Computed values

## CdSnSb2 in R3m, Se substituting for Sb (next to 1 Cd and 3 Sn), 1 in 14
PBEsol results
ΔE<sub>sub</sub>: -0.1 eV

## K4AgAuSbAs in Cm
PBEsol results
calculated E<sub>gap</sub>: 1.0 eV

## Cu<sub>2</sub>LaSi<sub>2</sub> in No. 139
PET-MAD-S 1.6 (machine-learned potential) results
ΔH<sub>f</sub>: -0.6 eV per atom

## zinc-blende TaC(110) slab, slab thickness = 11.9 Å
PBEsol results
WF: 4.2 eV
lab value: TaC (Fm-3m): work function 3.8 eV

## HCdOCl(11-20) slab in No. 186, slab thickness = 5.5 Å
PBEsol results
specific surface energy: 0.4 J/m^2

## Li3As in Fm-3m, neutral Li vacancy (next to 8 Li), 64-atom cell
PBE results
average outward displacement of the defect's nearest neighbors: -0.183 Å
largest host-atom relaxation distance: 0.183 Å

## Y3Sc2In3N8 in Pm, Zr substituting for Sc (site 2 of 2), 1 in 4
PBE results
remark: doubtful
net spin magnetic moment per cell: 0.105 μB
highest spin magnetic moment among all atomic sites: 0.006 μB

## CuAu-ordered In<sub>0.5</sub>Ga<sub>0.5</sub>Sb, Vac<sub>Ga</sub><sup>0</sup> center, 32-atom supercell
PBE results
remark: doubtful
net spin magnetic moment per cell: 0.380 μB
highest spin magnetic moment among all atomic sites: 0.020 μB

## RuNiSi4 in P4/mmm, (101) surface, 6.4 Å film
PBE results
WF: 5.1 eV

## Pt in Fm-3m
PBE results
remark: doubtful
density of states N(E) averaged over approximately E<sub>F</sub> ± 0.4 eV: 1.541 states/eV per atom

## In<sub>2</sub>Ca(11-20) slab in No. 194, slab thickness = 9.7 Å
PBEsol results
specific surface energy: 0.9 J/m^2

## TaSiC<sub>2</sub> in No. 156, P<sub>C</sub> center (next to 3 Si and 1 Ta), 12.5% P doping
PBEsol results
remark: doubtful: the average over energy may be far from the value at the Fermi level itself, and can even change the other way
density of states N(E) averaged over approximately E<sub>F</sub> ± 0.4 eV: 0.289 states/eV per atom

## TaWSi4 in Cmmm, (010) surface, 4.0 Å film
optB86b-vdW results
WF: 4.6 eV

## Ni<sub>3</sub>CoFe<sub>8</sub>Mn<sub>4</sub> in No. 107
r2SCAN results
density of states N(E) averaged over approximately E<sub>F</sub> ± 0.4 eV: 0.659 states/eV per atom
spin polarization near the Fermi level: -53.83 %
highest spin magnetic moment among all atomic sites: 3.439 μB
mixing enthalpy with respect to P4mm MnFe<sub>2</sub>Co and P4mm MnFe<sub>2</sub>Ni: -3.589 meV/atom

## ordered Sb<sub>2</sub>S<sub>2.5</sub>Se<sub>0.5</sub> in No. 8, 2D sheet, 1-layer
PBE+D3(BJ) results
⟨d<sub>NN</sub>⟩: 2.690 Å
thickness between the outermost atoms: 6.662 Å
a: 3.892 Å
length of lattice vector b: 6.747 Å

## ordered Al<sub>0.8</sub>Ga<sub>0.2</sub>As in No. 8
LAK results
calculated E<sub>gap</sub>: 2.0 eV

## TiWV<sub>2</sub>(110) slab in No. 225, slab thickness = 8.7 Å
PBEsol results
specific surface energy: 2.6 J/m^2

## Co<sub>2</sub>Sr<sub>2</sub>O<sub>5</sub> in No. 123, Vac<sub>Co</sub><sup>0</sup> center (14-fold site), 36-atom supercell
PBE results
remark: doubtful
density of states N(E) averaged over approximately E<sub>F</sub> ± 0.4 eV: 0.425 states/eV per atom
spin polarization near the Fermi level: -82.98 %

## ordered MgS<sub>0.6</sub>Se<sub>0.4</sub>(11-20) slab in No. 160, slab thickness = 8.2 Å
HSE06 results
calculated smallest valence-to-conduction band gap at the same k-point: 3.982 eV

## ZnBeO<sub>2</sub> in No. 156, Li<sub>Be</sub> center, 1/9 substitution
PBE results
remark: doubtful
net spin magnetic moment per cell: 0.328 μB
highest spin magnetic moment among all atomic sites: 0.048 μB

## delta′-NbN in P63/mmc, (10-10) surface, 10.2 Å film
PBEsol results
specific surface energy: 2.6 J/m^2

## Ge2SSe in Pmc21, sheet, 1 layer
LDA results
ionization potential: 5.0 eV
lab value: Ge2SSe (alloy, Pnma): ionisation energy 5.6 eV (XPS)

## willemite-II Si<sub>3</sub>N<sub>4</sub>, Al<sub>Si</sub> center, 16.7% Al doping
mBJ results
highest spin magnetic moment among all atomic sites: 0.132 μB

## Al2PSb in R3m, (11-20) surface, 8.3 Å film
r2SCAN results
calculated smallest valence-to-conduction band gap at the same k-point: 1.527 eV